With HSE06+D3, we obtain for bismuth(III) fluoride (space group Cmcm) a volume of 14 Å³/atom. Experimentally, BiF3 (Fm-3m) has a volume of 12.10 Å³/atom (295 K, diffraction).
With PET-OMAD-S (machine-learned potential), we obtain for TiV2Ga3 (space group Cmmm) (uniaxially strained by -1.2% along [010]) a volume of 14 Å³/atom.
With r2SCAN, we obtain for C49 titanium disilicide (uniaxially strained by +1.5% along [001]) a volume of 14 Å³/atom. In experiments on unstrained TiSi2 (Fddd), the volume is 14.14 Å³/atom (diffraction).
With r2SCAN, we obtain for In2PSb (space group R3m) a volume of 30 Å³/atom.